Within PET-OMAD-S+D3(BJ) (machine-learned potential), α-quartz silica (P3₂21) (+2.4% biaxial strain in the (0001) plane) is found to have an energy difference ΔE with respect to the unstrained lattice of 3.546 meV/atom and an average of the two in-plane principal stresses (tension taken as positive) of 1.875 GPa.
ZnGeO3 (Cm) was studied in SevenNet-l3i5 (machine-learned potential), where its E_f equals -1.42 eV per atom.
15R-zinc sulfide was studied in MACE-MPA-0+D3(BJ) (machine-learned potential), where its volume per atom equals 19.5 A^3/atom. Experiment gives ZnS (R3m) a volume of 19.85 Å³/atom (15-layer polytype, diffraction).
niobium molybdenum rhenium sulfide (NbMo₂ReS₈) (P3m1) (+1.5% biaxial strain in the (0001) plane) was studied in rev-vdW-DF2 (remark: doubtful), where its largest atomic spin magnetic moment equals 0.307 μ_B.
SnGeSe₄ (I4̄) was studied in PBE, where its computed direct gap E_g,dir equals 1.403 eV.
Within SevenNet-0 (machine-learned potential), LuPb₂AsS₆ (P4/mmm) is found to have a min. optical phonon freq. at Γ (imag. as negative) of -231.6 cm-1.
Ga₂AlN₂P (P3m1) (+0.75% biaxial strain in the (0001) plane) was studied in PBE, where its volume per atom equals 14.2 A^3/atom.
Ni₈GeSi₇ (Pm) was studied in PBE, where its E_f equals -0.47 eV per atom.